First-principles data

compound & space group & system & theory & remark & result & expt. \\
\hline
alpha-trilithium nitride & - & +0.5% biaxial strain in the (0001) plane & PBEsol & doubtful & static relative permittivity 11.2 & unstrained Li3N (P6/mmm): static permittivity = 10.5 (in the basal plane, infrared reflectivity) \\
WC-type tantalum monoarsenide & - & +3% biaxial strain in the (0001) plane, other dimensions held & PBE & - & minimum optical phonon frequency ω$_{min}$ at the Γ point (imaginary modes negative) 211.6 1/cm & - \\
Al1 As2 Ga3 P2 & Fmm2 & - & PBE & - & energy relative to the Pmm2 ordering 0.746 meV/atom & - \\
Ge3 O8 Si1 & C2/m & - & GLLB-SC & - & CBM effective mass 0.34 m₀ & - \\
W2Se3Te & Pmm2 & - & PBE+D3(BJ) & - & mean atomic volume 21.0 Å³/atom & - \\
Hf1 S2 Se2 Sn1 & P3m1 & -3.6% biaxial strain in the (0001) plane, other dimensions held & PBE+D3(BJ) & - & total energy per atom referenced to zero strain 32.51 meV/atom; average in-plane normal stress (+ tensile, − compressive) -6.508 GPa & - \\
Cr2Mn2C & P4/mmm & - & vdW-DF & - & mean atomic volume 10.9 Å³/atom & - \\
rock-salt LiBr & Fm-3m & at 10 GPa & HSE06 & - & calculated min. direct gap 7.331 eV & LiBr (NaCl structure, Fm-3m) at ambient pressure: band gap = 7.6 eV \\
C4 Mn4 Y1 & P4$_{2}$/nmc & - & PBE & - & unit-cell edge length a 4.885 angstrom; cell length c 7.003 angstrom & - \\
Co1 Fe1 Pd2 & Pmmm & - & SevenNet-0 (machine-learned potential) & - & B$_{0}$ 117 GPa & - \\
B6 Ba3 Co8 & Fmmm & - & PBE & - & net spin moment 0.00 μB/atom & - \\
face-centered cubic elemental tantalum & - & - & r²SCAN & doubtful: it includes the strain energy of another functional's geometry & energy per atom referenced to the P42/mnm structure 248.8 meV/atom & - \\
AuCuAl2O4 & P-6m2 & - & SevenNet-l3i5 (machine-learned potential) & - & arithmetic mean of the Voigt and Reuss shear moduli 65.67 GPa; E$_{VRH}$ 174.6 GPa; elastic constant C$_{11}$ 276.2 GPa; elastic constant C$_{12}$ 97.23 GPa; elastic constant C$_{13}$ 95.70 GPa; elastic constant C$_{33}$ 437.0 GPa & - \\
Co1 Rh1 & P4/mmm & at 6 GPa & RPBE & - & D(E) averaged from about 0.2 eV below to about 0.2 eV above E$_{F}$ 1.253 states/eV per atom; spin polarization around the Fermi energy -30.12 %; maximum atom-resolved spin moment 1.766 μ_B & - \\
Cd3 S4 Zn1 & P$\bar{4}$3m & - & HSE06@PBE & - & calculated min. direct gap 2.148 eV & - \\
Nb2WCrN4 & Pmm2 & - & PBEsol & - & net spin moment 0.14 μB/atom & - \\
Hf1 O8 Ti1 Zr2 & P$\bar{4}$2m & -1% uniaxial strain along [001] & PET-OMAD-S (machine-learned potential) & - & mean atomic volume 10.6 Å³/atom & - \\
wurtzite InN & P63mc & - & LAK & - & mean atomic volume 16.2 Å³/atom & volume = 15.39 Å³/atom (diffraction) \\
Br6 Pb1 Rb2 Sn1 & P4/mmm & - & PBE & - & mean atomic volume 41.5 Å³/atom & - \\
Al1 Ga1 Sb2 & R3m & -0.75% uniaxial strain along [0001] & SevenNet-l3i5 (machine-learned potential) & - & minimum optical phonon frequency ω$_{min}$ at the Γ point (imaginary modes negative) 42.64 1/cm & - \\
As1 Ga2 In2 P3 & Pm & - & PBEsol & - & mass density 4.769 g/cm3; average nearest-neighbor distance 2.429 angstrom; unit-cell edge length a 6.988 angstrom; lattice parameter b 4.033 angstrom; cell length c 7.030 angstrom; interaxial angle β in the conventional cell 109.3 degrees & - \\
Fe4GeSi3 & R3 & +3% biaxial strain in the (0001) plane, other dimensions held & PBEsol & doubtful: the gap is so narrow that the bands may be crossed or inverted & calculated min. direct gap 0.126 eV & - \\
Al4 Co1 Ir2 Pt1 & Cmmm & - & PBEsol & - & D(E) averaged from about 0.2 eV below to about 0.2 eV above E$_{F}$ 0.373 states/eV per atom; spin polarization around the Fermi energy 1.92 %; maximum atom-resolved spin moment 0.768 μ_B & - \\
Mo3 N4 Ta1 & P2/m & - & PET-MAD-S 1.6 (machine-learned potential) & - & minimum optical phonon frequency ω$_{min}$ at the Γ point (imaginary modes negative) -211.5 1/cm & - \\